formula & symmetry & system & theory & remark & result & measured \\
\hline
TaSi3C4 & P3m1 & - & WC & - & density of states within about 0.4 eV of the Fermi energy 0.157 states/eV per atom & - \\
tetragonal LaRu2P2 & I4/mmm & - & revTPSS & doubtful: it includes the strain energy of another functional's geometry & enthalpy of formation -1.1 eV atom⁻¹ & - \\
monoclinic In2ScAlN4 & Cm & lattice fixed to that of In2GaAlN4 & DFT (PBE) & - & conduction-band effective mass 0.20 mₑ & - \\
zincblende GaN & - & +1.6% isotropic strain within the (001) plane & Stillinger-Weber (force field) & - & volume 12 Å³ per atom & unstrained GaN (P63mc): volume = 11.52 Å³/atom (diffraction) \\
2H-GaSb & - & - & PET-OMat-S (machine-learned potential) & without LO-TO splitting & highest optical phonon frequency at Γ 210 cm^-1 & GaSb (F-43m): highest zone-centre phonon = 226 cm⁻¹ (by Raman scattering, on a bulk sample) \\
monoclinic K2TaNbO6 & Pm & - & BLYP & - & conduction-band effective mass 0.46 mₑ & - \\
monoclinic HfPtS4 & P2/m & (100) biaxial strain, ε∥ = -3.6%, ε⊥ = 0 & r2SCAN+rVV10 & doubtful & conduction-band effective mass 0.60 mₑ & - \\
rhombohedral PtSnO2 & R-3m & - & DFT (PBEsol) & - & density of states within about 0.2 eV of the Fermi energy 0.397 states/eV per atom; mean magnitude of the group velocity on the Fermi surface 4.844 10⁵ m/s; directionally averaged bare plasma frequency 4.490 eV; intraband plasma frequency ωp (E ∥ ab) 5.195 eV; bare c-axis plasma frequency ωp,c 2.549 eV; product of resistivity and electron mean free path, averaged over directions 13.94 10⁻¹⁶ Ω m² & - \\
TlGaTe2 & - & nanosheet, uniaxial strain of -1.5% in the sheet plane, transverse to the shortest primitive vector & revPBE & doubtful & ionization potential (IP) 4.4 eV & - \\
orthorhombic CaCl2 & Pnnm & - & DFT (PBE) & - & volume 29 Å³ per atom & volume = 28.09 Å³/atom (diffraction) \\
orthorhombic NaCoCl3 & Cmcm & -0.8% isotropic strain within the (001) plane & DFT (PBEsol) & - & volume 19 Å³ per atom & - \\
Heusler LaAg2In & - & (110) biaxial strain, ε∥ = +3%, ε⊥ = 0 & r2SCAN meta-GGA & - & mean nearest-neighbour (NN) spacing 3.134 Å; shortest In nearest-neighbour distance 3.119 Å; distance from indium to the furthest atom in its first coordination sphere 3.242 Å & - \\
cubic perovskite KCaF3 & - & - & DFT (PBE) & - & D_calc 2.512 g/cm^3; mean nearest-neighbour (NN) spacing 2.426 Å; unit cell dimension a 4.481 Å; avg. NN distance at the Ca site (6 neighbors) 2.241 Å & KCaF3 (Pnma): density = 2.67 g/cm³ (single crystal, laser host, lightly Yb-doped) \\
monoclinic HfZrSiGe & Pm & -2% isotropic strain within the (001) plane & DFT (PBEsol) & - & calculated energy band gap 0.0 eV & - \\
trigonal Na2BiAsSnS6 & P3 & - & DFT-LDA & - & enthalpy of formation -0.6 eV atom⁻¹ & - \\
Lu2S3 & R-3c & -2% uniaxial strain along [11-20] & SevenNet-0 (machine-learned potential) & - & energy difference ΔE with respect to the unstrained lattice 1.984 meV per atom; tension-positive uniaxial stress -1.320 GPa & - \\
tetragonal Ca2ZnN2 & I4/mmm & uniaxial strain ε = +1.2% along [110] & optB88-vdW & - & volume 16 Å³ per atom & unstrained Ca2ZnN2 (I4/mmm): volume = 16.26 Å³/atom (diffraction) \\
Cu3Au-type TaIr3 & - & - & r2SCAN meta-GGA & - & elastic stiffness constant C44 270.9 GPa; Poisson's ratio (Hill) 0.238; polycrystalline longitudinal sound velocity 5.547 km s⁻¹; shear sound speed (polycrystalline) 3.254 km s⁻¹; θD from elastic constants 436.6 K & - \\
4H-Ag & P63/mmc & - & EAM (force field) & - & E − E_bcc -36.64 meV per atom & - \\
alpha-quartz GeO2 & P3121 & - & DFT (PBEsol) & - & calculated energy band gap 3.4 eV & band gap = 6.6 eV (hexagonal, quartz type) \\
cubic BaSnO3 & Pm-3m & - & DFT (PBEsol) & - & volume 14 Å³ per atom & volume = 13.87 Å³/atom (diffraction) \\
trigonal HfTi2O6 & P-3m1 & lattice fixed to that of HfZr2O6 & DFT-LDA & - & mh* (harmonic average over directions) 0.664 mₑ & - \\
monoclinic TiSi3O8 & C2 & - & DFT (PBE) & doubtful & conduction-band effective mass 4.96 mₑ & - \\
trigonal Cd7ZnS8 & P3m1 & - & PBE+D3(BJ) & doubtful: it includes the strain energy of another functional's geometry & enthalpy of formation -0.7 eV atom⁻¹ & - \\